DFT (PBE) gives TiAg2Cs2Te4 (P4_2/nnm) a formation energy of -0.75 eV/atom.
DFT (r2SCAN) gives KCsTeI4 (Pmmm) a volume of 50.0 Å³/atom.
hybrid DFT (HSE06) gives TiCu2K2S4 (C222) a calculated band gap of 2.60 eV. Measurements on TiCu2K2S4 (P42/mcm) find a band gap of 2.04 eV (optical absorption).
r²SCAN+rVV10 predicts that Al2NaKS4 (P2_1) has a density of 2.20 g/cm³, an energy above competing phases of 39 meV/atom and a cohesive energy of 4.17 eV/atom.
hybrid DFT (HSE06) predicts that HSiBO3 (R3) has a calculated band gap of 7.89 eV.
DFT (r2SCAN) gives Ta3Ba2RbO10 (I4mm) a formation energy of -3.12 eV/atom.
DFT (r2SCAN) predicts that CaRu2P2 (I4/mmm) has a magnetic moment of 0.00 μB/atom.
r²SCAN+rVV10 predicts that Mo2N3H9Cl6 (Cm) has a magnetic moment of 0.00 μB/atom.
hybrid DFT (HSE06) gives VAlLi4N4 (P2/m) (nonmagnetic calculation) a calculated least direct gap of 0.89 eV and a density of 3.29 g/cm³.
DFT (r2SCAN) predicts that ZrRe2 (P63/mmc) has a formation energy of -0.41 eV/atom.
r²SCAN+U+rVV10 predicts that RbVWBr6 (P21/m) has a magnetic moment of 0.00 μB/atom.
rev-vdW-DF2 gives Sr2N (strontium subnitride) (R-3m) a volume of 28.9 Å³/atom.
DFT (r2SCAN) predicts that Mn2N (dimanganese nitride) (P4_2/mnm) has a density of 6.03 g/cm³, an energy above competing phases of 5 meV/atom, a cohesive energy of 4.24 eV/atom and a states at Fermi level of 0.29 per eV per atom. In the lab, Mn2N (phase not stated) shows a density of 6.51 g/cm³ (X-ray).
r²SCAN+U gives FeNa2F6 (P4_2/mnm) a density of 3.01 g/cm³.
DFT (r2SCAN) predicts that Ni3SiH (P4/mbm) has a density of 7.65 g/cm³, an energy above competing phases of 40 meV/atom, a cohesive energy of 4.50 eV/atom and a states at Fermi level of 0.50 per eV per atom.
DFT (r2SCAN) gives Zn14Co3Y2 (R-3m) a volume of 14.9 Å³/atom.
r²SCAN+rVV10 predicts that TaMnKCl7 (P4_2/mmc) has a formation energy of -1.75 eV/atom.
r²SCAN+rVV10 predicts that HoKS2 (I4/mcm) has a volume of 26.1 Å³/atom. Measurements on HoKS2 (R-3m) find a volume of 25.39 Å³/atom (303 K, diffraction).
an independent-particle absorption spectrum (r²SCAN, shifted to HSE06's gap) predicts that Cu3La3Sb4 (I-43d) (gap: HSE06, wavelength: 589, thickness: 500) has a calculated height of the onset of absorption above the band gap of 0.18 eV, a spread of the onset of absorption between polarisations of 0.00 eV, an absorption coefficient at 589 nm of 59.42 per μm, a limiting solar efficiency of a film 500 nm thick of 14.6 %, a refractive index at 589 nm of 4.61 and a birefringence at 589 nm of 0.000.
DFT (r2SCAN) predicts that Mg(ClO4)2 (C2/m) has a volume of 13.9 Å³/atom. Experimentally, Mg(ClO4)2 (P21/c) has a volume of 12.82 Å³/atom (296 K, diffraction).
DFT (PBE) predicts that CrCs2Se2 (Ibam) has a volume of 37.1 Å³/atom.
DFT (r2SCAN) gives Pt9Ca2B5 (P-6m2) a formation energy of -0.56 eV/atom.
PBEsol+DMFT at 600 K with U = 6.8 eV predicts that FeS (ferrous sulfide) (R32) (u: 6.8, double counting: following, kelvin: 600) has a magnetic ions' share of the states at the poorer edge of the gap by DMFT, taken as 0 if there is no gap or a wide band sets it of 0.0 %.
DFT (r2SCAN) predicts that SnNaN (P6_3mc) has a shear modulus of 25 GPa and a Young's modulus of 65 GPa.
DFT (r2SCAN) gives RuNiLa2O6 (R-3) a calculated band gap of 0.53 eV.
DFT (r2SCAN) predicts that AlNbZrC (P-3m1) has a magnetic moment of 0.00 μB/atom.
r²SCAN+U gives Cs3Ru2Cl9 (R3m) a density of 3.78 g/cm³ and an energy above competing phases of 10 meV/atom.
r²SCAN+rVV10 predicts that Sn2IF3 (Cmcm) has a volume of 22.0 Å³/atom. In experiments on Sn2IF3 (Cmcm), the volume is 22.97 Å³/atom (diffraction).
hybrid DFT (HSE06) predicts that Hf2BaRaO6 (Fm-3m) has a magnetic moment of 0.00 μB/atom.
DFT (r2SCAN) predicts that NbGeSb (P4/nmm) has a density of 8.31 g/cm³, an energy above competing phases of -47 meV/atom, a cohesive energy of 4.66 eV/atom and a states at Fermi level of 0.23 per eV per atom.
DFT (r2SCAN) gives Fe2O3 (iron(III) oxide) (Cm) a volume of 10.9 Å³/atom. Experiment gives Fe2O3 (R-3c) a volume of 10.06 Å³/atom (diffraction).
HSE06+D3 predicts that WO2F2 (tungsten difluoride dioxide) (Pmc2_1) has a calculated band gap of 3.95 eV.